Y2WRu5B2 in P4/mbm by r²SCAN → V/N 14.2 Å3/atom
MoNb5Ta4 in No. 123 by r²SCAN → V/N 17.8 Å3/atom
CrNbTi in No. 74 by r²SCAN → V/N 16.4 Å3/atom
ScVB3 in Cmcm by r²SCAN → V/N 9.6 Å3/atom
CoMnMg in No. 99 by r²SCAN → V/N 14.6 Å3/atom
ReRbCsS4 in No. 11 by r2SCAN+rVV10 → V/N 30.6 Å3/atom
La3Mg2Zn in P4/mmm by r²SCAN → V/N 29.7 Å3/atom
Sn3Pd12W in No. 123 by r²SCAN → V/N 15.7 Å3/atom
MgTlKF4 in No. 107 by r²SCAN → V/N 15.5 Å3/atom
Mn3IrSi in P213 by r²SCAN → V/N 13.9 Å3/atom
CsMn(PO4)2 in C2/m by r2SCAN+U → V/N 15.1 Å3/atom
BaZnBi2 in I4/mmm by r2SCAN+rVV10 → V/N 31.6 Å3/atom
CrCu6O8 in No. 200 by r2SCAN+U → V/N 10.5 Å3/atom
C11H14N2OS in P-1 by r2SCAN+rVV10 → V/N 9.2 Å3/atom
Zn3Ba3Ge2 in No. 63 by r²SCAN → V/N 29.7 Å3/atom
Y5Si2B8 in P4/mbm by r²SCAN → V/N 14.2 Å3/atom
ZnHf3 in No. 221 by r²SCAN → V/N 19.7 Å3/atom
Ti4Ni2Zn5 in P2/m by r²SCAN → V/N 14.5 Å3/atom
W5O19P2 in No. 4 by r2SCAN+U → V/N 13.8 Å3/atom; vs lab value: volume = 13.65 Å³/atom (diffraction)
beta-Gd2B4O9 by r²SCAN → V/N 9.5 Å3/atom
AlMgCa2 in No. 123 by r²SCAN → V/N 27.9 Å3/atom
Ba5GaSi2 in I4/mcm by r²SCAN → V/N 39.3 Å3/atom
Ba8Ca in I4/mmm by r²SCAN → V/N 64.0 Å3/atom
alpha-yttrium trialuminide by r²SCAN → V/N 19.6 Å3/atom